Calculated properties

PBEsol0 predicts that Sn3Ge5 (P3m1, #156) (+1% biaxial strain parallel to (0001), zero out-of-plane strain) (remark: doubtful: the step to a band edge, which was taken from another method's bands, may not hold here) has a calculated band gap of 0.18 eV.

HSE06@PBE gives Al2GaInP4 (P-42m, #111) (under uniaxial strain of -2.4% in the [001] direction) a calculated band gap of 2.26 eV.

HSE06 predicts that ZnMg3Se4 (Cmmm, #65) has a calculated band gap of 1.29 eV.

PBE+D3(BJ) predicts that In2SeS (P3m1, #156) (P = 4.5 GPa) has a calculated band gap of 0.71 eV.

HSE06 gives Re2AuNaO8 (I-4, #82) a calculated band gap of 2.61 eV.

GGA-PBEsol predicts that Ni6Pd (Immm, #71) has a calculated band gap of 0.00 eV.

r2SCAN+rVV10 gives BiO2 (P42/mnm, #136) (initially in the rutile phase) a calculated band gap of 0.00 eV. Experiment gives BiO2 (monoclinic, C2/c) an optical gap of 2.0 eV (powder, UV-Vis diffuse reflectance).

GGA-PBEsol predicts that MoHfNa2O6 (R3, #146) has a calculated band gap of 1.84 eV.

HSE06@PBE predicts that vacancy-ordered double perovskite HfCs2I6 has a calculated band gap of 3.16 eV.

GW (G₀W₀@PBE) predicts that RuSi (F-43m, #216) has a calculated band gap of 0.30 eV. Experimentally, RuSi (P213) has a band gap of 0.31 eV (activated resistivity).

GGA-PBE gives Cu3Au3Li4Ge2 (Cm, #8) (+2.4% equibiaxial strain in (010)) a calculated band gap of 0.00 eV.

GGA-PBEsol predicts that WPbS3Se (P3m1, #156) (in the SnWS3Se lattice) has a calculated band gap of 0.00 eV.